Computed values

AlMoCo6 (P-6m2) by EAM (force field) -> G_H 36.65 GPa, polycrystalline Young's modulus (Hill) 101.2 GPa, elastic modulus C11 177.6 GPa, elastic modulus C12 143.1 GPa, elastic modulus C13 91.58 GPa, elastic modulus C33 274.2 GPa
HfZr4C2N3 (R-3m) by PET-OMat-S (machine-learned potential) -> G_H 147.9 GPa, polycrystalline Young's modulus (Hill) 365.4 GPa, elastic modulus C11 427.6 GPa, elastic modulus C12 130.5 GPa, elastic modulus C13 139.7 GPa, elastic modulus C33 398.5 GPa
B2 RuAl (Pm-3m) by PET-OMat-S (machine-learned potential) -> G_H 95.86 GPa, polycrystalline Young's modulus (Hill) 247.1 GPa, elastic modulus C11 282.3 GPa, elastic modulus C12 151.2 GPa, elastic modulus C44 123.6 GPa, ν_VRH 0.289; vs experimental value: shear modulus = 106 GPa (polycrystal, experimental column of Table 8), Young's modulus = 267 GPa, Poisson's ratio = 0.28 (polycrystal, experimental column of Table 8)
Ag (Fm-3m) by EAM (force field) -> G_H 29.86 GPa, polycrystalline Young's modulus (Hill) 81.77 GPa, elastic modulus C11 124.8 GPa, elastic modulus C12 93.82 GPa, elastic modulus C44 46.28 GPa; vs experimental value: shear modulus = 28 GPa (approximate), Young's modulus = 79 GPa (fcc), C11 = 124 GPa (single crystal, 300 K), C12 = 90 GPa (fcc, single crystal), C44 = 45.5 GPa (cubic, single crystal, 298 K, adiabatic)
MgGa5P4 (R3m) by SevenNet-0 (machine-learned potential) -> G_H 10.72 GPa, polycrystalline Young's modulus (Hill) 30.22 GPa, elastic modulus C11 85.14 GPa, elastic modulus C12 39.27 GPa, elastic modulus C13 37.48 GPa, elastic modulus C33 104.3 GPa
3C-SiC (F-43m) by GFN1-xTB (tight binding) -> G_H 137.3 GPa, polycrystalline Young's modulus (Hill) 336.6 GPa, elastic modulus C11 330.1 GPa, elastic modulus C12 141.9 GPa, elastic modulus C44 176.9 GPa, ν_VRH 0.226; vs experimental value: shear modulus = 192 GPa (zinc blende (3C, beta), quoted earlier experiment), Young's modulus = 440 GPa (3C), C11 = 395 GPa (3C, single crystal), C12 = 142 GPa (cubic), C44 = 256 GPa (zinc blende (3C, beta), quoted earlier experiment), Poisson's ratio = 0.2 (chemical vapour deposited)
YInAlN3 (P-3m1), P-3m1-type order, 33% pairs of dissimilar atoms by PET-OMAD-S (machine-learned potential) -> G_H 89.70 GPa, polycrystalline Young's modulus (Hill) 231.4 GPa, maximum zone-centre phonon frequency ω_max of the modelled cell 637.0 cm^-1, energy difference ΔE with respect to the P3m1 ordered configuration -0.455 meV per atom, ν_VRH 0.290, polycrystalline longitudinal sound velocity 6.852 km/s
ordered Cs0.75Rb1.25O (R3m) by RPBE -> G_H 2.49 GPa, polycrystalline Young's modulus (Hill) 6.47 GPa, ν_VRH 0.299
Ta5MoC6 (C2/m) by PET-OMat-S (machine-learned potential) -> G_H 182.3 GPa, polycrystalline Young's modulus (Hill) 460.2 GPa, ν_VRH 0.262, polycrystalline longitudinal sound velocity 6.502 km/s, transverse sound velocity v_t of the polycrystalline aggregate 3.693 km/s, θ_D^el 547.9 K
InBN2 (P-4m2) by r²SCAN+D3(BJ) -> G_H 115.5 GPa, polycrystalline Young's modulus (Hill) 296.1 GPa, elastic modulus C11 405.5 GPa, elastic modulus C12 79.36 GPa, elastic modulus C13 158.6 GPa
ordered CdSe0.5Te0.5 (P4/mmm), at 1.5 GPa by PET-OMat-S (machine-learned potential) -> G_H 26.36 GPa, polycrystalline Young's modulus (Hill) 68.69 GPa, elastic modulus C11 91.42 GPa, elastic modulus C12 48.02 GPa, elastic modulus C13 33.46 GPa, elastic modulus C33 110.0 GPa
WTi3O8 (C222) by SevenNet-l3i5 (machine-learned potential) -> G_H 33.89 GPa, polycrystalline Young's modulus (Hill) 95.00 GPa, ν_VRH 0.402, polycrystalline longitudinal sound velocity 6.362 km/s, transverse sound velocity v_t of the polycrystalline aggregate 2.580 km/s, θ_D^el 376.0 K
Sr2MnCoO6 (P4/mmm) by MACE-MPA-0 (machine-learned potential) -> G_H 57.77 GPa, polycrystalline Young's modulus (Hill) 148.8 GPa, elastic modulus C11 177.2 GPa, elastic modulus C12 84.42 GPa, elastic modulus C13 93.44 GPa, elastic modulus C33 157.2 GPa
ordered Sn0.5Ge0.5 (P6_3/mmc) by GFN1-xTB (tight binding) -> G_H 36.10 GPa, polycrystalline Young's modulus (Hill) 96.48 GPa, energy relative to wurtzite -167.6 meV per atom, ν_VRH 0.336, polycrystalline longitudinal sound velocity 4.438 km/s, transverse sound velocity v_t of the polycrystalline aggregate 2.205 km/s
MnFePtNi (P3m1) by MACE-MPA-0 (machine-learned potential) -> G_H 64.41 GPa, polycrystalline Young's modulus (Hill) 168.3 GPa, elastic modulus C11 239.2 GPa, elastic modulus C12 107.1 GPa, elastic modulus C13 78.93 GPa, elastic modulus C33 296.4 GPa
InGa2As3 (Imm2), at 1 GPa by GFN1-xTB (tight binding) -> G_H 24.26 GPa, polycrystalline Young's modulus (Hill) 64.75 GPa, ν_VRH 0.334, polycrystalline longitudinal sound velocity 4.202 km/s, transverse sound velocity v_t of the polycrystalline aggregate 2.097 km/s, θ_D^el 242.7 K